Simulation summary

PbSO (space group P21212)
functional: MACE-MPA-0 (machine-learned potential)
remark: doubtful: it relaxed to a cell whose proportions differ from the given one's by over 8%
volume: 22.9 Å³/atom

Hf4S3Se3Te2 (space group P3m1)
functional: hybrid DFT (HSE06)
remark: doubtful: it includes the strain energy of another functional's geometry
formation energy: -1.46 eV/atom

Nb8Ag (space group I4/mmm)
functional: DFT (PBEsol)
volume: 17.5 Å³/atom

CaZnSi2N4 (space group I-4)
functional: WC
remark: doubtful
hole mass (harmonic mean over directions): 3.056 m_e

CsCaCuSe2 (space group Cmme)
functional: hybrid DFT (HSE06)
formation energy: -1.29 eV/atom

Sc2O2S (space group P63/mmc)
functional: DFT (r2SCAN)
volume: 13.6 Å³/atom
measured: volume = 13.43 Å³/atom (diffraction)

LaNi2P2 (space group I4/mmm)
functional: DFT (PBEsol)
density of states within about 0.2 eV of the Fermi level: 0.373 states/eV per atom

MgIrZn2 (space group I-4m2)
functional: PET-OMat-S (machine-learned potential)
remark: without LO-TO splitting
highest zone-center phonon: 302 cm-1

MoIrGeSi (space group P4mm)
functional: DFT (PBEsol)
elastic Debye temperature: 295.7 K

In2Al2NSb3 (space group P3m1)
functional: DFT (r2SCAN)
formation energy: 0.02 eV/atom

Mo2RhAl9 (space group P312)
functional: PET-MAD-S 1.6 (machine-learned potential)
elastic constant C44: 89.14 GPa
Poisson's ratio (Hill average): 0.246
longitudinal speed of sound in a polycrystal: 6.607 km/s
transverse speed of sound in a polycrystal: 3.836 km/s
elastic Debye temperature: 514.1 K

vacancy-ordered double perovskite Rb2TeBr6
functional: v2-sregTM
calculated smallest direct gap: 2.402 eV

zincblende GeC
functional: PET-OMAD-S (machine-learned potential)
bulk modulus: 178 GPa

Pt5In (space group P-62m)
functional: revTPSS
density of states within about 0.2 eV of the Fermi level: 1.045 states/eV per atom

Cu10AgAu (space group C2/m)
functional: hybrid DFT (HSE06)
density of states within about 0.4 eV of the Fermi level: 0.238 states/eV per atom
energy of mixing from Cu5Au and Cu5Ag in the Cmmm structure: -1.151 meV/atom

TaVGa2 (space group Amm2), (001) in-plane biaxial strain of +1.6%
functional: DFT (r2SCAN)
lowest optical phonon at the zone centre (negative if imaginary): 73.36 cm⁻¹

Zr3Ta2Al (space group Cmmm)
functional: PET-MAD-S 1.6 (machine-learned potential)
bulk modulus: 103 GPa

Cs2K2ZnP2 (space group R-3m), (11-20) in-plane biaxial strain of +1.5%
functional: DFT (PBEsol)
remark: without LO-TO splitting
highest zone-center phonon: 401 cm-1

Cd5SSe4 (space group R3m)
functional: DFT (r2SCAN)
formation energy: -0.77 eV/atom

Ag2B (space group Pnnm)
functional: PET-OMat-S (machine-learned potential)
bulk modulus: 99 GPa

Na3TaSe2S2 (space group Fmm2)
functional: SevenNet-0 (machine-learned potential)
highest zone-centre vibration of the computed cell: 429.6 cm⁻¹
energy of mixing from Na3TaS4 and Na3TaSe4 in the I-42m structure: -4.088 meV/atom

CaIrCoSi2 (space group I-4m2)
functional: PET-OMat-S (machine-learned potential)
shear modulus (Hill average): 81.09 GPa
Young's modulus (Hill average): 200.4 GPa
elastic constant C11: 235.0 GPa
elastic constant C12: 86.81 GPa
elastic constant C13: 74.40 GPa
elastic constant C33: 202.0 GPa

AgZnAsS4 (space group I-4)
functional: DFT (PBEsol)
remark: without LO-TO splitting
highest zone-center phonon: 382 cm-1

Ba4Pb2BiAsSb2 (space group Pm)
functional: r2SCAN0
calculated smallest direct gap: 1.303 eV